Calculated properties

Compound, Space group, Method, Result, lab value
C3H7ClFN, P21/c, r²SCAN, r²SCAN energy gap without spin-orbit interaction 6.03 eV, -
Al1 C1 Co2 La2, Immm, r²SCAN, 5d orbital population per La atom (occupied states) 2.1; La 5d-band center vs. EF (occupied states) -2.35 eV; 4f orbital population per La atom (occupied states) 0.2; La 4f-band center vs. EF (occupied states) -1.82 eV; 3d orbital population per Co atom (occupied states) 7.8; Co 3d-band center vs. EF (occupied states) -2.08 eV, -
ScHfAg2Sn2, P3m1, r²SCAN, mean Bader charge on scandium atoms 1.47 e; mean Bader charge on hafnium atoms 1.27 e; mean Bader charge on silver atoms -0.76 e; mean Bader charge on tin atoms -0.61 e, -
Ba1 Fe2 O8 P2, P1, HSE06, calculated band gap Eg 3.65 eV, Ba1 Fe2 O8 P2 (R-3): optical gap = 1.5 eV (optical spectroscopy)